Computed values

ScIn2AlGa2N6 in Cm was studied in rev-vdW-DF2 (remark: doubtful: it includes the strain energy of another functional's geometry), where its energy of mixing from ScIn2Ga3N6 and ScIn2Al3N6 in the Cm structure equals -0.565 meV/atom.
Within GGA-PBEsol, the ordered Mg0.5Zn0.5O(11-20) surface in R-3m (4.5 Å thick layer) is found to have a computed band gap of 0.26 eV. Measurements on Mg0.5Zn0.5O (alloy) find a band gap of 4.5 eV (film, metastable solid solution).
Within PET-MAD-S 1.6 (machine-learned potential), InB2AlP4 in Amm2 is found to have a formation energy of -0.17 eV per atom.
TaTiC2 in P4/mmm was studied in GGA-PBE, where its density of states within about 0.4 eV of the Fermi level equals 0.303 states/eV per atom.
MgZnF4 in Cmmm was studied in DFT-LDA, where its computed smallest direct gap equals 4.914 eV.
Within GGA-PBE, the neutral V_{Al} defect in YSc2Al2N5 in C2/m (simulation box of 30 atoms) (remark: doubtful: the moment doesn't fit the electron count, so bands are partly filled on this k-mesh) is found to have a computed widest gap near the Fermi level of 1.031 eV and a computed gap between filled and empty levels of 0.000 eV.
ZnSiN2 (zinc silicon nitride) in R3m was studied in GGA-PBEsol, where its mean electron effective mass equals 0.22 electron masses.
Within GGA-PBEsol, rutile MoO2 in P42/mnm is found to have a volume of 11.3 Å³ per atom. When it is measured, the volume is 11.02 Å³/atom (diffraction).
ordered Na0.5Li0.5Ta0.5Nb0.5O3 in R3 was studied in GGA-PBE, where its volume equals 12.5 Å³ per atom.
Within PET-OMat-S (machine-learned potential), ordered In0.8Al0.2P0.4As0.6 in R3m is found to have a lowest optical phonon at the zone centre (negative if imaginary) of 33.90 cm⁻¹.
Within GGA-PBEsol, antifluorite sodium selenide is found to have a volume of 25.8 Å³ per atom. Experimentally, it has a volume of 26.31 Å³/atom (diffraction).
Within r²SCAN, the CsGaS2-mC16(001) surface in C2/c (11.0 Å thick layer) is found to have an ionization potential of 5.52 eV.
A15 niobium-germanium in Pm-3n was studied in PW91, where its volume equals 17.3 Å³ per atom. Measurements on Nb3Ge (Pm-3n) find a volume of 17.25 Å³/atom (diffraction).
Within optB88-vdW, a neutral Sn vacancy (site 2 of 2) in TaSn4S10 in P-3m1 (45-atom cell, from the pure elements) is found to have a formation energy of 5.46 eV.
Within MACE-MPA-0 (machine-learned potential), the C_{N} defect (site 1 of 6) in In5AlN6 in P3m1 (1 of 18 replaced) is found to have a substitution energy of 1.79 eV.
Within vdW-DF2, the PdNiSi2(010) surface in Pmn21 (10.7 Å thick layer) is found to have a work function of 4.76 eV.
the Cd2ZnSeTe2(010) surface in Imm2 (6.6 Å thick layer) was studied in DFT-LDA, where its electron affinity equals 4.37 eV.
Within PBE+D4, the ordered Ga0.4Al0.6As0.8Sb0.2(11-20) surface in R3m (4.1 Å thick layer) is found to have an ionization potential of 5.41 eV.
The Sn_{Ag} defect in fcc elemental silver (1 of 27 replaced) was studied in GGA-PBE (remark: doubtful), where its substitution energy equals -0.26 eV.
Within GGA-PBEsol, the neutral Hf_{Zr} defect in HfZr2CN2 in P-3m1 (simulation box of 24 atoms) is found to have a mean outward shift of the defect site's first shell of neighbours of -0.022 Å and a largest shift of a host atom of 0.026 Å.
Within PBE+D3, the rutile germanium oxide(100) surface (8.9 Å thick layer) (remark: doubtful: it includes the strain energy of another functional's geometry) is found to have a surface energy of 1.09 J/m².
The Cd_{Li} defect (10-fold site) in Li2AuAlAs2 in R3m (12.5% Cd doping) was studied in LDA+SOC, where its density of states within about 0.4 eV of the Fermi level equals 0.173 states/eV per atom.
the Ti3Nb2N5(001) surface in Immm (15.2 Å thick layer) was studied in r2SCAN+rVV10 (remark: doubtful: it includes the strain energy of another functional's geometry), where its surface energy equals 2.99 J/m².
the scheelite-type NaO4I(001) surface in I41/a (11.7 Å thick layer) was studied in r²SCAN, where its mean distance to the nearest neighbour equals 1.890 Å, its distance between the film's outermost nuclei equals 10.88 Å and its shortest distance between two atoms equals 1.770 Å.